Task: estimate the GGA-PBEsol result for Mg2SrP2 (P-3m1) (uniaxial [0001] strain of +2.4%) (remark: without LO-TO splitting).
Answer: maximum zone-center phonon frequency (no LO-TO splitting) 314 1/cm

Task: estimate the HSE06 hybrid DFT result for Bi2Cu2Ba (P4/nmm).
Answer: elastic constant C44 26.28 GPa, Poisson's ratio from the Hill-averaged bulk and shear moduli 0.318, vL (polycrystal) 3.031 km s⁻¹, isotropic aggregate VS 1.566 km s⁻¹ and Debye temperature from elastic wave velocities 176.6 K

Q: What does LDA (VWN) give for AcLaLi4K2As4 (C2/m) (remark: doubtful)?
A: The electron effective mass is 0.76 m₀.

Task: estimate the HSE06 hybrid DFT result for TiPt6Pd (P4/mmm) (+1% biaxial strain in the (001) plane).
Answer: mean atomic volume 15.1 Å³ per atom

Q: What does r2SCAN+rVV10 give for HgNaSb (P4/nmm)?
A: The electronic density of states near the Fermi level (within about 0.2 eV) is 0.232 states/eV per atom.

Task: estimate the HSE06 hybrid DFT result for triniobium aluminide (Nb3Al) (P4/mmm).
Answer: calculated VBM–CBM gap 0.00 eV
In experiments on Nb3Al (phase not stated), the band gap is 0 eV (a metal, no gap).

Task: estimate the M06-SX result for AlIn2P2As (I-4m2) (ε_biax = -1.6% in the (001) plane).
Answer: calculated VBM–CBM gap 1.87 eV

Q: What does HSEsol give for Al4Co6NbTa (I4/mmm)?
A: The mean atomic volume is 11.7 Å³ per atom.

Task: estimate the r2SCAN meta-GGA result for GaAlN2 (P4/nmm) (at 2 GPa).
Answer: lattice parameter along the a axis 2.914 Å, lattice parameter c 8.266 Å, theoretical density 5.902 g/cm^3, average nearest-neighbor distance ⟨dNN⟩ 2.021 Å, shortest N–X distance (X in the first shell) 1.989 Å and distance from nitrogen to the furthest atom in its first coordination sphere 2.150 Å

Q: What does DFT-LDA give for Li2GeSiS4 (Fmm2)?
A: The mean electronic dielectric constant ε∞ is 6.806, the long-wavelength index of refraction (isotropic average) is 2.609 and the lowest zone-centre optic mode frequency (negative when imaginary) is 43.94 1/cm.

Task: estimate the HSE06 hybrid DFT result for Ni4Ti2ZrHfGe4 (Pm) ([010], [001] shear strain component = +3.38%) (remark: without LO-TO splitting).
Answer: maximum zone-center phonon frequency (no LO-TO splitting) 298 1/cm

Q: What does r2SCAN+D3(BJ) give for CsBrF2 (R-3m) (+1.5% biaxial strain in the (0001) plane)?
A: The mean atomic volume is 23.5 Å³ per atom.

Q: What does SevenNet-0 (machine-learned potential) give for paramontroseite vanadium(IV) oxide (Pnma) (ε_biax = -2.4% in the (010) plane) (remark: doubtful: it relaxed to a cell whose proportions differ from the given one's by over 8%)?
A: The mean atomic volume is 11.1 Å³ per atom.
Experiment gives unstrained VO2 (Pnma) a volume of 11.21 Å³/atom (diffraction).

Q: What does SCAN+rVV10 give for Ti2Rh (I4/mmm) (+1% biaxial strain in the (100) plane, other dimensions held)?
A: The calculated VBM–CBM gap is 0.00 eV.
Experimentally, unstrained Ti2Rh (phase not stated) has a band gap of 0 eV (a metal, no gap).

Q: What does r2SCAN meta-GGA give for V3Zr (Fm-3m) (remark: without LO-TO splitting)?
A: The maximum zone-center phonon frequency (no LO-TO splitting) is 238 1/cm.

Q: What does HSE06 hybrid DFT give for RuLaSrBaO6 (R3) (remark: not the ground state)?
A: The highest phonon frequency at q = 0 for the cell used in the calculation is 749.7 1/cm and the mixing enthalpy with respect to R-3 Ba2LaRuO6 and R-3 Sr2LaRuO6 is 8.121 meV atom⁻¹.

Q: What does GGA-PBEsol give for manganese(II) orthovanadate (Mn3V2O8) (P-1)?
A: The formation energy per atom is -1.94 eV/atom.

Q: What does r2SCAN meta-GGA give for GaCaH5 (P21) (ε_biax = +3% in the (001) plane) (remark: without LO-TO splitting)?
A: The maximum zone-center phonon frequency (no LO-TO splitting) is 1965 1/cm.

Task: estimate the r2SCAN+SOC result for Ga4InAs2Sb3 (R3m) (+1.5% strain along [0001], no Poisson relaxation).
Answer: electronic density of states near the Fermi level (within about 0.2 eV) 0.014 states/eV per atom

Task: estimate the PBEsol+U result for AlGa2AgLa (I-4m2).
Answer: calculated VBM–CBM gap 0.00 eV

Q: What does PET-OMAD-S+D3(BJ) (machine-learned potential) give for SrBaKRbCl6 (R3)?
A: The formation energy per atom is -2.40 eV/atom.

Q: What does r2SCAN meta-GGA give for CdZn4Se4Te (Cm) (remark: doubtful: it includes the strain energy of another functional's geometry)?
A: The formation energy per atom is -0.76 eV/atom.

Task: estimate the HSE06 hybrid DFT result for Zn2OS (I-42d).
Answer: lattice parameter along the a axis 4.997 Å, lattice parameter c 9.897 Å, theoretical density 4.806 g/cm^3, average nearest-neighbor distance ⟨dNN⟩ 2.088 Å and average distance from Zn to its 2 nearest neighbors 2.007 Å

Q: What does HSE06 hybrid DFT give for BaHBrCl (Pm) (+1% equibiaxial strain in (001), other strain components zero)?
A: The calculated VBM–CBM gap is 6.27 eV.